According to HSE, an AuAsTe(1 0 0) slab [C2/m] (film thickness 11.5 Å) (remark: doubtful: it includes the strain energy of another functional's geometry) has a surface energy γ of 0.3 J/m².

According to r²SCAN, substitutional P on the O site (P_O) (site 1 of 4) in La2TaNbO8 [P2] (x_P = 12.5%) has a lattice parameter along the a axis of 5.435 Å, a b of 6.032 Å, a lattice parameter c of 5.518 Å, a d_avg (doped site to nearest atom) of 2.528 Å and a ΔV/V (per-atom volumes) of 7.558 %.

At the rVV10 level, Mo2Se3Te [C2/m] shows a B0 of 46 GPa.

At the r²SCAN level, substitutional Ag on the Zn site (Ag_Zn) in Mg2ZnO3 [P-3m1] (1 out of 4) shows a lattice parameter along the a axis of 3.027 Å, a lattice parameter c of 7.407 Å, an average distance from the dopant site to its 6 nearest neighbors of 2.254 Å and a ΔV/V (per-atom volumes) of 3.022 %.

According to HSE, the (001) surface of NbPtGe [Pnma] (11.2 Å film) has a density of states N(E) averaged over approximately EF ± 0.2 eV of 0.450 states/eV per atom.

At the GGA-PBEsol level, a neutral missing Th atom (v_Th) in ThPtIn [P-62m] (27 atoms/cell) shows a density of states N(E) averaged over approximately EF ± 0.4 eV of 0.588 states/eV per atom.

According to vdW-DF-cx, the (10-11) surface of Sn4Bi2P [R-3m] (3.7 Å film) has a density of states N(E) averaged over approximately EF ± 0.2 eV of 0.490 states/eV per atom.

According to DFT-LDA, a Cu5Sb(0 1 0) slab [C2/m] (film thickness 7.5 Å) (remark: doubtful) has a density of states N(E) averaged over approximately EF ± 0.2 eV of 0.214 states/eV per atom.

At the DFT-LDA level, a neutral missing La atom (v_La) (14-fold site) in Mg3La4Ag [P4/mmm] (32 atoms/cell) shows a density of states N(E) averaged over approximately EF ± 0.4 eV of 0.991 states/eV per atom.

According to r²SCAN+rVV10, substitutional Pb on the Bi site (Pb_Bi) (site 2 of 2) in SrBiO3 [C2/c] (1 out of 8) has an energy of substitution of 0.5 eV.

At the HSE level, Mg4Sn3Ge3O16 [P3m1] shows a calculated largest Eg near the Fermi energy of 4.199 eV and a calculated energy separation between the highest filled and lowest empty states of 4.199 eV.

At the GGA-PBEsol level, a V7Si(1 0 0) slab [I4/mmm] (film thickness 6.3 Å) shows a surface energy γ of 2.7 J/m².

At the HISS level, a La2H5(1 1 0) slab [I4_1/amd] (film thickness 9.7 Å) shows a work function Φ of 1.7 eV.

According to WC, a Rb2PdO2(0 1 0) slab [Cmc2_1] (film thickness 11.2 Å) (remark: doubtful: it includes the strain energy of another functional's geometry) has a surface energy γ of 0.7 J/m².

At the HSE03 level, Ba3SiO [Imma] shows a calculated largest Eg near the Fermi energy of 0.263 eV and a calculated energy separation between the highest filled and lowest empty states of 0.263 eV. Experimentally, Ba3SiO (orthorhombic inverse perovskite, Pnma) has a band gap of 0.62 eV (ceramic, 300 K, diffuse reflectance).

According to GGA-PBEsol, GdAl3C3 [P6_3/mmc] has a density of states N(E) averaged over approximately EF ± 0.4 eV of 0.068 states/eV per atom, a spin polarization around the Fermi energy of 55.38 % and a maximum site-projected spin moment of 6.901 Bohr magnetons.

At the r²SCAN level, BaSr2Zn [C2/m] shows a lattice parameter along the a axis of 8.160 Å, a b of 8.164 Å and a lattice parameter c of 11.38 Å.

At the r²SCAN level, a Th2N2Se(11-20) slab [P-3m1] (film thickness 4.0 Å) shows an EA of 2.4 eV.

At the r²SCAN level, a Co3AuSn2(10-10) slab [P-3m1] (film thickness 14.9 Å) shows a density of states N(E) averaged over approximately EF ± 0.2 eV of 0.532 states/eV per atom, a spin polarization around the Fermi energy of -36.50 % and a maximum site-projected spin moment of 1.971 Bohr magnetons.

According to HISS+SOC, a Cd3S2Te(11-20) slab [P3m1] (film thickness 4.3 Å) has a VBM depth below vacuum of 6.5 eV.

According to r²SCAN, a Cs2TaBr6(0001) slab [P-3m1] (film thickness 18.8 Å) has a mean nearest-neighbour (NN) spacing of 2.835 Å, a film thickness t from the outermost nuclear positions of 15.69 Å and a shortest interatomic contact of 2.565 Å.

At the mBEEF level, a neutral Te self-interstitial (Te_i) in Zn6S3Se2Te [Cm] (vs. pure elements, 36 atoms/cell) (remark: doubtful: it includes the strain energy of another functional's geometry) shows an energy of formation of 3.2 eV.

At the HSE level, neutral Ti on the Ru site (Ti_Ru) (next to 4 Al, 1 Nb and 3 Ti) in Ti2NbRu6Al3 [C2/m] (24 atoms/cell) shows a density of states N(E) averaged over approximately EF ± 0.4 eV of 0.374 states/eV per atom.

According to r²SCAN, SrNiZnGe2 [F222] has a cell volume per atom of 19 Å³ per atom.